Computed values

Crystal; Symmetry; Case; Method; Remark; Result; measured
GeSi11; #8; -; r2SCAN meta-GGA; doubtful; electron effective mass m* 0.27 m_0; -
Ba2ZrTiO6; #99; biaxial ε_∥ = -2.4%, (001) plane; MACE-MPA-0+D3(BJ) (machine-learned potential); -; mean atomic volume 13.8 A^3/atom; -
Ga2NAs; #156; -; DFT-LDA; -; density of states within about 0.4 eV of the Fermi energy 0.106 states/eV per atom; -
In3AlP2As2; #25; biaxial ε_∥ = -1.5%, (001) plane; HSE06@PBE; -; computed band gap 1.04 eV; -
WTi2SnS8; #12; -; DFT (PBE); -; "smallest first-neighbour distance of titanium 2.428 angstrom; distance from titanium to the furthest atom in its first coordination sphere 2.458 angstrom"; -
K2NiF4-type barium orthoplumbate; -; -; HSE06@PBE; -; computed E_g^dir 2.844 eV; -
CuCdZn2O4; Amm2; -; PET-OMat-S (machine-learned potential); -; mean atomic volume 14.0 A^3/atom; -
ZrMoN2; #187; biaxial ε_∥ = +2%, (10-10) plane; r2SCAN meta-GGA; -; "c-axis lattice parameter 5.813 angstrom; density 7.939 g cm⁻³; mean nearest-neighbour distance 2.184 angstrom; smallest first-neighbour distance of molybdenum 2.134 angstrom; distance from molybdenum to the furthest atom in its first coordination sphere 2.165 angstrom; out-of-plane strain normal to (10-10) -1.497 %"; -
SnGe3O8; #3; -; PET-OMat-S (machine-learned potential); -; mean atomic volume 10.2 A^3/atom; -
Sr2FeTaO6; #123; -; DFT (PBEsol); -; E_form -2.69 eV/atom; -
PdCrO2; #12; -1.5% [010] uniaxial strain; DFT (PBE); -; "largest local spin magnetic moment μ_spin 2.623 μ_B; E_strained − E_unstrained 1.882 meV atom⁻¹; uniaxial stress σ (positive in tension) -3.370 GPa"; PdCrO2 (R-3m): ordered moment = 2.2 μB (for Cr, at 2 K, by neutron diffraction, on a single crystal)
Ga4Te2SeS; P3m1; -; r2SCAN+D3(BJ); doubtful: it includes the strain energy of another functional's geometry; E_form -0.54 eV/atom; -